compound; symmetry; system; theory; remark; result; experimental value
CsLuSn2O6; Amm2; at 1.5 GPa; B3LYP; -; theoretical smallest direct gap 3.489 eV; -
Mg5ZnO6; Cm; -; HSE06; -; theoretical band gap 4.42 eV; -
orthorhombic MnSiN2; Pna21; -; PBE0; -; theoretical band gap 4.68 eV; band gap = 3.5 eV (powder, diffuse reflectance)
trigonal AuGaTe2 (gold gallium telluride); P3m1; under biaxial strain of +2% in the (0001) plane; optB88-vdW; doubtful; mean Fermi velocity 3.585 10⁵ m/s; -
tetragonal KAg2NbS4 (potassium silver niobium sulfide); I-42m; -; LDA; doubtful; hole mass (harmonic mean over directions) 0.519 m_e; -
tetragonal TiRu2Al intermetallic; P4/mmm; +3% axial strain in the [001] direction; SevenNet-0 (machine-learned potential); without LO-TO splitting; highest zone-center phonon frequency 324 cm-1; -
tetragonal HfZrN2 (hafnium zirconium nitride); P4/mmm; fixed HfTiN2 cell; PET-OMat-S (machine-learned potential); without LO-TO splitting; highest zone-center phonon frequency 584 cm-1; -
orthorhombic LiAlTi2O6 (lithium aluminum titanium oxide); Pmm2; -; PET-OMAD-S (machine-learned potential); -; volume 12.2 Å³/atom; -
monoclinic HgBe3S4 (mercury beryllium sulfide); Pm; at 4.5 GPa; GLLB-SC; -; theoretical band gap 2.98 eV; -
orthorhombic Ba3ZrTi2O9 (barium zirconium titanium oxide); Amm2; under biaxial strain of +2% in the (100) plane; WC; -; theoretical smallest direct gap 3.250 eV; -
trigonal ScGe2SbTe5; P3m1; -1.6% axial strain in the [1-100] direction; rev-vdW-DF2; -; mean transverse strain 0.432 %; -
orthorhombic LiNi3Cu3Ga intermetallic; Amm2; fixed LiNi3Cu3Sn cell; r2SCAN; -; density of states within about 0.2 eV of the Fermi level 0.552 states/eV per atom; -
GeSi5; P3m1; +2.25% biaxial strain in the (0001) plane, other dimensions held; PBEsol; -; lowest optical phonon at the zone centre (negative if imaginary) 81.48 cm⁻¹; -
trigonal HgZnS2 (mercury zinc sulfide); P3m1; at 1 GPa; r2SCAN; -; mean electron effective mass 0.12 m_e; -
rhombohedral In5P3As2; R3m; -; GFN1-xTB (tight binding); -; bulk modulus 61 GPa; -
tetragonal HfVO4 (hafnium vanadium oxide); I-4m2; F222 starting geometry; CHGNet 0.3.0 (machine-learned potential); -; energy relative to the I-4m2 structure 0.00 meV/atom; -
monoclinic GeSi6C; Pm; +2.4% axial strain in the [010] direction; MACE-MPA-0 (machine-learned potential); -; "energy relative to the unstrained cell 2.780 meV/atom; uniaxial stress, positive in tension 2.145 GPa"; -
orthorhombic PtPdSi2 (platinum palladium silicide); Pmc21; -; r2SCAN; -; longest distance from Si to its first shell of neighbours 2.819 Å; -
cubic V6GeGa; Pm-3; -; SevenNet-0 (machine-learned potential); -; formation energy -0.27 eV/atom; -
monoclinic Re2V2S7Se; Pm; -; PBE+D3(BJ); -; volume 16.7 Å³/atom; -
GaZn2; I4/mmm; on the lattice of GaAl2; PBE; -; theoretical band gap 0.00 eV; -
tetragonal Sn2Ge5Si; I-42m; under biaxial strain of -1% in the (001) plane; LDA; -; theoretical band gap 0.00 eV; -
zinc-blende ZnS; -; under biaxial strain of +1% in the (111) plane; CHGNet 0.3.0 (machine-learned potential); -; "energy relative to the unstrained cell 1.228 meV/atom; mean in-plane stress, positive in tension 1.193 GPa"; -
hexagonal Ta2InSnS4 (tantalum indium tin sulfide); P-6m2; -0.75% axial strain in the [0001] direction; PBEsol; -; "density of states within about 0.4 eV of the Fermi level 0.333 states/eV per atom; energy relative to the unstrained cell 0.641 meV/atom; uniaxial stress, positive in tension -1.224 GPa"; -
monoclinic MgAl2S2Se2; C2; -; PET-OMat-S (machine-learned potential); -; volume 24.3 Å³/atom; -
MnPtAs; F-43m; -; PBE; -; net magnetic moment 1.34 μB/atom; -
high quartz (SiO2); -; -; HSE06; -; theoretical band gap 7.26 eV; SiO2 (amorphous, fused silica): band gap = 9.0 eV (298 K)
cubic BaAl2 intermetallic; Fd-3m; -; PBEsol; -; volume 24.6 Å³/atom; -
rhombohedral LiAlSn2O6 (lithium aluminum tin oxide); R3; under biaxial strain of -1.2% in the (0001) plane; rigid-ion Morse (force field); -; volume 10.4 Å³/atom; -
CaCdCl4 (calcium cadmium chloride); -; two-dimensional (2D) nanosheet, +3% in-plane uniaxial strain perpendicular to the shortest lattice vector, other dimensions fixed; HSE06; -; electron affinity 3.56 eV; -
orthorhombic Zr2SiPb; Pmn21; -2% axial strain in the [010] direction; MACE-MPA-0 (machine-learned potential); -; volume 21.2 Å³/atom; -
rhombohedral LiGaSe2 (lithium gallium selenide); R3m; -; SevenNet-0 (machine-learned potential); -; volume 24.2 Å³/atom; LiGaSe2 (Pna21): volume = 22.98 Å³/atom (diffraction)